the Hubbard-I limit (on PBEsol, with multiplets scaled to measurement) run on Sm₃S₄ in I4̄3d, no. 220 finished: energy of the unoccupied 4f level above the Fermi level = 2.39 eV, Ln valence from DFT+Hubbard-I = 2.7
the Hubbard-I limit (on PBEsol, with multiplets scaled to measurement) run on Sm₃YS₄ in Pm3̄m, no. 221 finished: energy of the unoccupied 4f level above the Fermi level = 0.28 eV, Ln valence from DFT+Hubbard-I = 3
the Hubbard-I limit (on PBEsol, with multiplets scaled to measurement) run on samarium monosulfide in Fm3̄m, no. 225 finished: energy of the unoccupied 4f level above the Fermi level = 0.33 eV, Ln valence from DFT+Hubbard-I = 3